Calculated properties

1. Pb2FeNbO6 [P4/mmm, tetragonal], -1% (100) biaxial strain: DFT-PBE c-axis lattice parameter 8.121 Å, ρ 8.502 g cm⁻³, avg. NN distance rNN 2.119 Å, shortest Pb nearest-neighbour distance 2.657 Å, largest Pb–ligand distance in the first coordination shell 3.039 Å, out-of-plane strain ε⊥ for the (100) orientation 0.696 %; vs observed: unstrained PbNb0.5Fe0.5O3 (alloy, rhombohedral perovskite, R3m): density = 8.47 g/cm³ (ceramic, 298 K, X-ray density, X-ray diffraction)
2. ordered Ta0.5Nb0.5Ru3 [P4/mmm, tetragonal], +1.5% (100) biaxial strain: DFT-PBEsol c-axis lattice parameter 7.794 Å, ρ 12.63 g cm⁻³, avg. NN distance rNN 2.718 Å, shortest Ru nearest-neighbour distance 2.718 Å, largest Ru–ligand distance in the first coordination shell 2.763 Å, out-of-plane strain ε⊥ for the (100) orientation -1.765 %
3. Ag2In4Sn [I4mm, tetragonal], +0.8% (100) biaxial strain: DFT-PBEsol c-axis lattice parameter 31.22 Å, ρ 8.218 g cm⁻³, avg. NN distance rNN 3.017 Å, shortest Ag nearest-neighbour distance 2.842 Å, largest Ag–ligand distance in the first coordination shell 3.609 Å, out-of-plane strain ε⊥ for the (100) orientation -1.019 %
4. Hf2GeSiO8 [I-4]: DFT-PBE (remark: doubtful) c-axis lattice parameter 10.56 Å
5. CsLaNb2O7 [P4/mmm, tetragonal], uniaxial [100] strain of -2%: DFT-PBE c-axis lattice parameter 11.62 Å, ρ 5.396 g cm⁻³, avg. NN distance rNN 2.124 Å, shortest O nearest-neighbour distance 1.787 Å, largest O–ligand distance in the first coordination shell 2.318 Å, average lateral strain 0.485 %; vs observed: unstrained CsLaNb2O7 (P4/mmm): a = 3.908, c = 11.16 Å (296 K, diffraction)
6. Li2H [P-3m1, trigonal]: DFT (LDA) (remark: doubtful) c-axis lattice parameter 4.852 Å
7. ordered Mo0.5W0.5N [P3m1, trigonal], +1% (10-10) biaxial strain: DFT-PBE c-axis lattice parameter 23.18 Å, ρ 12.44 g cm⁻³, avg. NN distance rNN 2.186 Å, shortest N nearest-neighbour distance 2.179 Å, largest N–ligand distance in the first coordination shell 2.217 Å, out-of-plane strain ε⊥ for the (10-10) orientation -0.665 %
8. Zn5S2Se2Te [R3m, rhombohedral], +2.4% (10-10) biaxial strain: DFT-PBE c-axis lattice parameter 50.78 Å, ρ 4.674 g cm⁻³, avg. NN distance rNN 2.445 Å, shortest S nearest-neighbour distance 2.374 Å, largest S–ligand distance in the first coordination shell 2.467 Å, out-of-plane strain ε⊥ for the (10-10) orientation -1.745 %
9. 33R-SiC [R3m], +0.5% uniaxial strain along [1-100]: DFT-PBE c-axis lattice parameter 83.50 Å, ρ 3.160 g cm⁻³, avg. NN distance rNN 1.897 Å, shortest C nearest-neighbour distance 1.896 Å, largest C–ligand distance in the first coordination shell 1.904 Å, average lateral strain -0.070 %; vs observed: unstrained SiC (33R, R3m): a = 3.073, c = 82.96 Å; unstrained SiC (4H, P63mc): density = 3.2 g/cm³
10. Fe2Co2Pt [I4mm, tetragonal]: DFT (LDA) (remark: doubtful) c-axis lattice parameter 15.72 Å
11. ordered Ba0.5Sr0.5O [R-3m, rhombohedral], -1.2% (11-20) biaxial strain: DFT-PBEsol c-axis lattice parameter 18.30 Å, ρ 5.729 g cm⁻³, avg. NN distance rNN 2.602 Å, shortest Ba nearest-neighbour distance 2.695 Å, largest Ba–ligand distance in the first coordination shell 2.715 Å, out-of-plane strain ε⊥ for the (11-20) orientation 0.931 %
12. LiVF4 [I4_1md, tetragonal], +2.4% (100) biaxial strain: DFT-PBEsol c-axis lattice parameter 6.215 Å, ρ 3.337 g cm⁻³, avg. NN distance rNN 1.923 Å, shortest F nearest-neighbour distance 1.888 Å, largest F–ligand distance in the first coordination shell 2.333 Å, out-of-plane strain ε⊥ for the (100) orientation -1.128 %
13. Sr2LaRuO6 [R-3, rhombohedral], +1.5% (11-20) biaxial strain: DFT-PBE c-axis lattice parameter 14.42 Å, ρ 5.532 g cm⁻³, avg. NN distance rNN 2.133 Å, shortest O nearest-neighbour distance 1.979 Å, largest O–ligand distance in the first coordination shell 1.996 Å, out-of-plane strain ε⊥ for the (11-20) orientation -1.306 %
14. LiCdC12 [P6/mmm, hexagonal]: DFT-PBE (remark: doubtful) c-axis lattice parameter 12.27 Å, average of the 18 shortest interatomic distances from the Cd site 4.410 Å
15. TiVC2 [R-3m, rhombohedral], -1% (11-20) biaxial strain: DFT (r2SCAN) c-axis lattice parameter 14.55 Å, ρ 5.450 g cm⁻³, avg. NN distance rNN 2.083 Å, shortest Ti nearest-neighbour distance 2.124 Å, largest Ti–ligand distance in the first coordination shell 2.139 Å, out-of-plane strain ε⊥ for the (11-20) orientation 0.523 %
16. KFe2As2 [I4/mmm, tetragonal], uniaxial [100] strain of +1%: DFT-PBEsol c-axis lattice parameter 13.79 Å, ρ 5.286 g cm⁻³, avg. NN distance rNN 2.511 Å, shortest K nearest-neighbour distance 3.337 Å, largest K–ligand distance in the first coordination shell 3.929 Å, average lateral strain -0.397 %; vs observed: unstrained KFe2As2 (I4/mmm): c = 13.88 Å (single crystal, X-ray diffraction)
17. hexagonal La2O2S [P-3m1], +1.2% biaxial strain in the (10-10) plane: DFT-PBEsol c-axis lattice parameter 6.954 Å, ρ 5.838 g cm⁻³, avg. NN distance rNN 2.519 Å, shortest S nearest-neighbour distance 3.013 Å, largest S–ligand distance in the first coordination shell 3.040 Å, out-of-plane strain ε⊥ for the (10-10) orientation -1.062 %; vs observed: unstrained La2O2S (hexagonal, P-3m1): a = 4.052, c = 6.946 Å (powder, XRD Rietveld refinement), density = 5.75 g/cm³
18. Sr2CuO2Br2 [I4/mmm, tetragonal], -2.4% (100) biaxial strain: PBE+D3(BJ) c-axis lattice parameter 16.63 Å, ρ 5.417 g cm⁻³, avg. NN distance rNN 2.450 Å, shortest Sr nearest-neighbour distance 2.573 Å, largest Sr–ligand distance in the first coordination shell 2.636 Å, out-of-plane strain ε⊥ for the (100) orientation 1.711 %; vs observed: unstrained Sr2CuO2Br2 (I4/mmm): a = 3.991, c = 17.136 Å (single crystal, single-crystal X-ray diffraction)
19. VFe2Sn [I4/mmm, tetragonal], +0.5% (100) biaxial strain: DFT-PBE c-axis lattice parameter 5.888 Å, ρ 8.504 g cm⁻³, avg. NN distance rNN 2.604 Å, shortest V nearest-neighbour distance 2.603 Å, largest V–ligand distance in the first coordination shell 3.055 Å, out-of-plane strain ε⊥ for the (100) orientation -0.387 %
20. HfZrCo6B [P4mm, tetragonal], -2.4% (100) biaxial strain: DFT-PBE c-axis lattice parameter 7.167 Å, ρ 9.973 g cm⁻³, avg. NN distance rNN 2.196 Å, shortest B nearest-neighbour distance 1.879 Å, largest B–ligand distance in the first coordination shell 1.962 Å, out-of-plane strain ε⊥ for the (100) orientation 1.911 %
21. Be2Cr [P6_3/mmc, hexagonal], -1.6% (10-10) biaxial strain: DFT-PBE (remark: doubtful) c-axis lattice parameter 6.796 Å, ρ 4.497 g cm⁻³, avg. NN distance rNN 2.179 Å, shortest Cr nearest-neighbour distance 2.432 Å, largest Cr–ligand distance in the first coordination shell 2.612 Å, out-of-plane strain ε⊥ for the (10-10) orientation 0.657 %; vs observed: unstrained Be2Cr (MgZn2 type, P63/mmc): a = 4.239, c = 6.919 Å; unstrained Be2Cr (P63/mmc): density = 4.245 g/cm³ (X-ray density)
22. CrVO4 [P-42_1m, tetragonal], +2.4% (100) biaxial strain: DFT-PBE c-axis lattice parameter 5.888 Å, ρ 4.572 g cm⁻³, avg. NN distance rNN 1.903 Å, shortest Cr nearest-neighbour distance 1.948 Å, largest Cr–ligand distance in the first coordination shell 1.988 Å, out-of-plane strain ε⊥ for the (100) orientation -2.989 %
23. FeMnB [Fmmm, orthorhombic]: DFT-PBE (remark: doubtful) c-axis lattice parameter 7.181 Å
24. CuSnO2 [P4mm, tetragonal], -1.2% (001) biaxial strain: PBE+D3(BJ) (remark: doubtful) c-axis lattice parameter 4.331 Å, ρ 5.737 g cm⁻³, out-of-plane strain ε⊥ for the (001) orientation 2.119 %